{"formula": "Au-Cu compound Au3Cu4", "sg": "Imm2, no. 44", "case": "under biaxial strain of +1% in the (001) plane", "xc": "PBE", "N(E) within ~0.2 eV of E_F [states/eV per atom]": 0.275}
{"formula": "wurtzite CdTe", "xc": "PBE+D4", "cell volume per atom [Å³ per atom]": 34.9, "observed": "CdTe (F-43m): volume = 34.01 Å³/atom (diffraction)"}
{"formula": "hcp Cu", "sg": "P6_3/mmc, no. 194", "xc": "RPBE", "N(E) within ~0.2 eV of E_F [states/eV per atom]": 0.320, "average v_F [10⁵ m/s]": 9.602}
{"formula": "GaAlN2 (gallium aluminum nitride)", "sg": "R-3m, no. 166", "case": "under biaxial strain of +2% in the (0001) plane", "xc": "PBEsol", "elastic strain energy [meV atom⁻¹]": 13.53, "mean in-plane stress σ_∥ (positive = tensile) [GPa]": 11.88}
{"formula": "Fe7Co", "sg": "Im-3m", "case": "-1% biaxial strain in the (001) plane", "xc": "r2SCAN", "total magnetic moment per atom [μB/atom]": 2.52}
{"formula": "SnGeSi2O8", "sg": "C2, no. 5", "xc": "r2SCAN", "ΔH_f [eV/atom]": -2.32}
{"formula": "Sr2NbSnO6 (strontium niobium tin oxide)", "sg": "P4/mmm, no. 123", "xc": "PBE", "ΔH_f [eV/atom]": -2.50}
{"formula": "Ge5Si3C2", "sg": "R3m", "case": "-3% biaxial strain in the (0001) plane", "xc": "GFN1-xTB (tight binding)", "N(E) within ~0.2 eV of E_F [states/eV per atom]": 0.208}
{"formula": "Pb3CdSn2Se6 (lead cadmium tin selenide)", "sg": "Cmmm, no. 65", "xc": "r2SCAN", "cell volume per atom [Å³ per atom]": 27.8}
{"formula": "YSc2AlN4 (yttrium scandium aluminum nitride)", "sg": "Cccm, no. 66", "xc": "PET-OMAD-S (machine-learned potential)", "maximum phonon frequency at Γ (simulation cell) [cm-1]": 692.8, "energy difference ΔE with respect to the I4/mmm ordered configuration [meV atom⁻¹]": 21.87}
{"formula": "FeTaO2Se2", "sg": "Cmmm, no. 65", "xc": "PBEsol", "remark": "not the ground state", "maximum local spin moment [μB]": 2.783}
{"formula": "NiAs-type NbS", "xc": "PET-OMAD-S (machine-learned potential)", "remark": "doubtful: it relaxed to a cell whose proportions differ from the given one's by over 8%", "C44 [GPa]": 66.54, "polycrystalline Poisson's ratio ν (Hill average)": 0.315, "v_L (polycrystal) [km s⁻¹]": 6.442, "speed of sound (shear waves, polycrystal) [km s⁻¹]": 3.347, "θ_D from the mean sound velocity [K]": 447.9}
{"formula": "tetragonal WSi2", "sg": "I4/mmm, no. 139", "xc": "PBE", "lattice parameter along the a axis [angstrom]": 3.227, "c lattice constant [angstrom]": 7.866, "mass per unit volume [g cm⁻³]": 9.729, "mean NN distance [angstrom]": 2.613, "shortest center-to-vertex distance in the W coordination polyhedron [angstrom]": 2.628, "distance from W to its farthest first-shell neighbor [angstrom]": 2.630, "observed": "a = 3.212, c = 7.88 Å (tetragonal), density = 9.75 g/cm³ (MoSi2 type (C11b), X-ray density)"}
{"formula": "rutile MnF2", "sg": "P42/mnm", "xc": "PBE", "mass per unit volume [g cm⁻³]": 3.781, "mean NN distance [angstrom]": 2.125, "lattice parameter along the a axis [angstrom]": 4.948, "c lattice constant [angstrom]": 3.334, "average distance from the Mn site to its 6 nearest neighbors [angstrom]": 2.148, "observed": "density = 3.98 g/cm³ (given as specific gravity), a = 4.873, c = 3.31 Å (rutile)"}
{"formula": "CrB-type HfAl", "sg": "Cmcm, no. 63", "case": "at 15 GPa", "xc": "WC", "N(E) within ~0.2 eV of E_F [states/eV per atom]": 0.534, "average v_F [10⁵ m/s]": 4.805}
{"formula": "Na5Cl3I2", "sg": "C2/m, no. 12", "case": "under biaxial strain of +1% in the (001) plane, other dimensions fixed", "xc": "PET-OMAD-S (machine-learned potential)", "elastic strain energy [meV atom⁻¹]": 0.768, "mean in-plane stress σ_∥ (positive = tensile) [GPa]": 0.456}
{"formula": "PbSrTiZrO6", "sg": "F-43m", "xc": "PBE", "cell volume per atom [Å³ per atom]": 13.4}
{"formula": "Sn2GeSiO6", "sg": "R3, no. 146", "xc": "PBEsol", "ΔH_f [eV/atom]": -1.94}
{"formula": "TlSbSe2", "sg": "R-3m, no. 166", "xc": "r2SCAN", "mass per unit volume [g cm⁻³]": 6.983, "mean NN distance [angstrom]": 2.991, "lattice parameter along the a axis [angstrom]": 4.186, "average distance from the Sb site to its 6 nearest neighbors [angstrom]": 2.900}
{"formula": "BaPbZr2O6", "sg": "Pmm2", "case": "+1% uniaxial strain along [010]", "xc": "PBEsol", "cell volume per atom [Å³ per atom]": 14.7}
{"formula": "GeAl", "sg": "Cmmm", "xc": "PBE+SOC", "N(E) within ~0.2 eV of E_F [states/eV per atom]": 0.430, "average v_F [10⁵ m/s]": 13.77}
{"formula": "Cr-Al compound CrAl5", "sg": "P6_322, no. 182", "xc": "PBE", "lattice parameter along the a axis [angstrom]": 4.829, "c lattice constant [angstrom]": 8.758, "mass per unit volume [g cm⁻³]": 3.509, "mean NN distance [angstrom]": 2.712, "shortest center-to-vertex distance in the Cr coordination polyhedron [angstrom]": 2.706, "distance from Cr to its farthest first-shell neighbor [angstrom]": 2.788}
{"formula": "GaP (gallium phosphide)", "case": "under uniaxial strain of +2% in the [110] direction", "xc": "PBE+D3", "lowest zone-centre optic mode frequency (negative when imaginary) [cm-1]": 342.1}
{"formula": "Fe4CoPtNi4", "sg": "Pm", "case": "+3% biaxial strain in the (001) plane", "xc": "PBE", "lattice parameter along the a axis [angstrom]": 4.533, "lattice parameter b [angstrom]": 2.656, "c lattice constant [angstrom]": 10.32, "mass per unit volume [g cm⁻³]": 9.604, "mean NN distance [angstrom]": 2.517, "shortest center-to-vertex distance in the Ni coordination polyhedron [angstrom]": 2.491}